Relaxed structures from a DFT study of InP (F-43m) with Sn on 6.25% of the P sites (1.2×10²¹ cm⁻³); periodic array of neutral dopants, at the undoped r2SCAN+rVV10 lattice

They can include metastable forms, forms that only their symmetry keeps from distorting, and reference structures, such as a clean host or a free molecule. Many lattices were held, and may come from another functional.

A doped cell (In16SnP15), relaxed in r2SCAN on the undoped crystal's lattice:
{"group": "I-43m", "cell": {"a": 11.771}, "sites": [["In", "8c", 0.1328, 0.1328, 0.8672], ["In", "24g", 0.1232, 0.1232, 0.374], ["P", "6b", 0, 0, 0.5], ["P", "24g", 0.0004, 0.2531, 0.7469], ["Sn", "2a", 0, 0, 0]]}
